Computed values

r²SCAN predicts that Mg3BeC2 (magnesium beryllium carbide) (space group Pn-3m) has a calculated bandgap energy of 1.07 eV.
HSE gives the (110) surface of Sc4AgZn5 (space group P4/mmm) (9.3 Å film) a calculated bandgap energy of 0.00 eV.
r²SCAN predicts that the (110) surface of MoPt (space group Pmma) (8.1 Å film) has a calculated bandgap energy of 0.00 eV.
GGA-PBEsol gives the (0001) surface of Nb4W3 intermetallic (space group R-3m) (19.4 Å film) a calculated bandgap energy of 0.00 eV.
r²SCAN+D3(BJ)+SOC predicts that YLaPS (space group R3m) has a calculated bandgap energy of 0.00 eV.
BEEF-vdW gives the (100) surface of Co3Al2B2 (cobalt aluminum boride) (space group Cmmm) (5.8 Å film) a calculated bandgap energy of 0.00 eV.
GGA-PBEsol gives a slab model of the (001) surface of ZnInGa intermetallic (about 12 Å thick (on the ordered crystal's own axes), with Al for the outermost Ga) a calculated bandgap energy of 0.00 eV.
HSEsol+SOC gives the (010) surface of AgBi2O3F (space group P21/m) (8.9 Å film) a calculated bandgap energy of 2.83 eV.
HSE gives the (100) surface of MgAg2GeSe4 (space group I-4) (11.9 Å film) a calculated bandgap energy of 1.79 eV.
HSE predicts that ordered Cd0.2Zn0.8S0.4Se0.6 (space group Imm2) has a calculated bandgap energy of 2.23 eV.
LDA predicts that NiCu2Sn4 (space group R-3m) has a calculated bandgap energy of 0.00 eV.
HSEsol predicts that Au2CuPbTe4 (space group Fmm2) has a calculated bandgap energy of 0.00 eV.
HISS predicts that the (001) surface of Sr2FeO3 (strontium iron oxide) (space group Immm) (12.4 Å film) (remark: doubtful) has a calculated bandgap energy of 1.94 eV.
HSE gives the (010) surface of FeGaGe (iron gallium germanide) (space group Fddd) (6.4 Å film) a calculated bandgap energy of 0.00 eV.
HSE gives ordered CdSn0.5Si0.5P2 (space group I-4) a calculated bandgap energy of 1.97 eV.
HSE12s predicts that the (100) surface of BaCaPb intermetallic (space group Pnma) (8.8 Å film) (remark: doubtful: the cells may differ in a second way, such as a distortion that only some of them made, so their differences needn't come from the stated change) has a calculated bandgap energy of 0.00 eV.
HSE predicts that the (001) surface of VAlF5 (vanadium aluminum fluoride) (space group Immm) (7.6 Å film) has a calculated bandgap energy of 4.17 eV.
r²SCAN predicts that the (111) surface of PuRh3 intermetallic (space group Pm-3m) (4.5 Å film) has a calculated bandgap energy of 0.00 eV. Experimentally, bulk PuRh3 (AuCu3 type, Pm-3m) has a band gap of 0 eV (metallic, no gap).
HSE gives the (110) surface of AuAgIn intermetallic (space group I4mm) (15.2 Å film) a calculated bandgap energy of 0.00 eV.
LDA gives the (110) surface of La4Ag3Cu (space group P4/mmm) (10.5 Å film) a calculated bandgap energy of 0.00 eV.
HSEsol gives cattierite (cobalt disulfide) a calculated bandgap energy of 0.00 eV. Experimentally, it has a band gap of 0 eV (a metal, no gap).
HSE03 gives LaFe2AlO6 (lanthanum iron aluminum oxide) (space group Imm2) a calculated bandgap energy of 2.07 eV.
HSE predicts that the (100) surface of YSc2ZrSb2 (yttrium scandium zirconium antimonide) (space group I4mm) (6.2 Å film) has a calculated bandgap energy of 0.00 eV.
r²SCAN+D3(BJ) gives a (100)-oriented magnesium titanate surface (space group P-1) (10.0 Å film) a calculated bandgap energy of 4.02 eV. As measured, bulk MgTiO3 (geikielite, R-3) has a band gap of 3.7 eV.